Ba7Cu3H17 (P31c) | HSE | calculated least direct gap 2.54 eV | calculated band gap with spin-orbit coupling 2.43 eV
C3H7ClOSn (P21/c) | r2SCAN+rVV10 | calculated least direct gap 3.46 eV | calculated band gap with spin-orbit coupling 3.42 eV
columbite-type tin dioxide | HSE | calculated least direct gap 3.13 eV | calculated band gap with spin-orbit coupling 3.14 eV | calculated least direct gap with spin-orbit coupling 3.14 eV [experiment: SnO2 (Pbcn): band gap 3.74 eV (film, optical transmission)]
TlAuS2 (P4/mbm) | HSE | calculated least direct gap 1.10 eV | calculated band gap with spin-orbit coupling 0.30 eV | calculated least direct gap with spin-orbit coupling 1.05 eV
Sr5CaS6 (C2/m, monoclinic) | HSE | calculated least direct gap 3.91 eV | calculated band gap with spin-orbit coupling 3.40 eV
Na2Zn3Cl8 (R-3m, rhombohedral) | HSE | calculated least direct gap 5.55 eV | calculated band gap with spin-orbit coupling 5.50 eV
SrCa2PuO6 (R3, rhombohedral) | r²SCAN | calculated least direct gap 0.97 eV | calculated band gap with spin-orbit coupling 0.82 eV
TlErMgBr6 (P-31c) | HSE (remark: 4f levels left out) | calculated least direct gap 4.60 eV
Tl2PrScTe4 (P2/m, monoclinic) | HSE (remark: 4f levels left out) | calculated least direct gap 0.71 eV
Cs2InVBr6 (Fm-3m, cubic) | HSE | calculated least direct gap 1.37 eV
AgPd2F6 (P4_2/mnm, tetragonal) | HSE | calculated least direct gap 1.28 eV
Ag6Mo2O7ClF3 (P3m1) | HSE | calculated least direct gap 3.59 eV | calculated band gap with spin-orbit coupling 3.10 eV
K2H2S (I4/mmm, tetragonal) | r²SCAN | calculated least direct gap 4.14 eV
TlCdZrF7 (Cmcm, orthorhombic) | r²SCAN | calculated least direct gap 5.63 eV | calculated band gap with spin-orbit coupling 5.40 eV
Cr2PaMoO8 (C2, monoclinic) | HSE | calculated least direct gap 1.91 eV
trigonal bismuth trifluoride | HSE | calculated least direct gap 6.91 eV | calculated band gap with spin-orbit coupling 5.71 eV | calculated least direct gap with spin-orbit coupling 5.82 eV